Computed values

Cd₃Zn₅Se₄Te₄ (#160)
functional: PET-OMAD-S (machine-learned potential)
lowest optical phonon frequency at Γ (imaginary shown as negative): 18.33 cm⁻¹

LiCN (#62), +2.4% shear strain between [001] and [010]
functional: PET-MAD-S 1.6 (machine-learned potential)
energy difference ΔE with respect to the unstrained lattice: 0.074 meV atom⁻¹
shear stress τ: 0.038 GPa

Cu₈Ga (#139)
functional: SevenNet-0 (machine-learned potential)
bulk modulus K: 129 GPa

C₁₆H₃₀Si₂ (#2), at 0.5 GPa
functional: r2SCAN+D3(BJ)
remark: doubtful: two programs disagree under rVV10
a-axis lattice constant: 6.047 Å
b lattice parameter: 8.645 Å
unit-cell parameter c: 8.730 Å
relative volume variation: -5.428 %
expt.: C16H30Si2 (P-1): a = 6.363, b = 8.963, c = 9.157 Å (single crystal, 178 K, single-crystal X-ray diffraction, on the paper's own axes)

Sc₃Co₂Zn (#123)
functional: PBEsol
remark: not the ground state; doubtful
second-order elastic constant C33: 147.3 GPa
second-order elastic constant C44: 54.01 GPa
ν_VRH: 0.317
longitudinal wave velocity of the polycrystalline aggregate: 5.507 km s⁻¹
transverse acoustic velocity vT in polycrystalline form: 2.853 km s⁻¹
θD from the mean sound velocity: 379.9 K

Au₄Mg₃ (#71)
functional: r2SCAN
D(E) averaged from about 0.2 eV below to about 0.2 eV above EF: 0.264 states/eV per atom

RhNiAgIn3 (Amm2)
functional: PBEsol
enthalpy of formation: -0.16 eV atom⁻¹

elpasolite Cs₂NaInF₆
functional: B1WC
average volume per atom: 17.4 Å^3/atom
expt.: volume 17.65 Å³/atom (diffraction)

Cs₂NbBr₂I₄ (#139)
functional: r2SCAN
average volume per atom: 41.7 Å^3/atom

Hf₂ZnAl (#47)
functional: HISS+SOC
theoretical bandgap energy: 0.00 eV

Cd₃PbTe₄ (#221)
functional: r2SCAN
enthalpy of formation: -0.39 eV atom⁻¹

Ga₃AlAsBi₃ (#25)
functional: MACE-MPA-0 (machine-learned potential)
lowest optical phonon frequency at Γ (imaginary shown as negative): 36.75 cm⁻¹

Ti₄Ir₂Si₃Ge (#38)
functional: r2SCAN
average volume per atom: 14.8 Å^3/atom

BaPdZn₃ (#221), at 6 GPa
functional: OFR2
D(E) averaged from about 0.2 eV below to about 0.2 eV above EF: 0.485 states/eV per atom

Sr₃Ag₂Zn₂P₄ (#164)
functional: HSE06
theoretical bandgap energy: 0.00 eV

LaAlGeN₂O₂ (#156)
functional: HSE06
theoretical smallest direct gap: 2.356 eV

FePd5 (R32)
functional: EAM (force field)
average volume per atom: 14.3 Å^3/atom

MoOs₃ (#59)
functional: MACE-MPA-0 (machine-learned potential)
average volume per atom: 14.8 Å^3/atom

Cu3TaS3Te (R3m), +1% uniaxial strain along [1-100]
functional: rev-vdW-DF2
remark: doubtful
electron effective mass: 1.16 m₀

NiGeO₃ (#155), R32 order with 88% unlike pairs
functional: HSE06
remark: not the ground state
theoretical bandgap energy: 2.68 eV

RbCaH₃ (#221), +2.4% biaxial strain in the (001) plane, other dimensions held
functional: evGW@r2SCAN
theoretical bandgap energy: 7.28 eV

VNiSb (Pnma), on the lattice of VNiAs
functional: PBEsol+DMFT
maximum long-time d-shell magnetic moment in the paramagnetic phase: 0.507 Bohr magnetons
instantaneous d-shell moment (maximum over sites): 2.000 Bohr magnetons
quasiparticle mass renormalization: 1.498

C₁₂H₁₂N₂Se₂ (#2), at 3 GPa
functional: HSE06+D3
average volume per atom: 9.2 Å^3/atom

LaCoRhPt3 (Imma)
functional: r2SCAN+rVV10
remark: not the ground state
average volume per atom: 17.6 Å^3/atom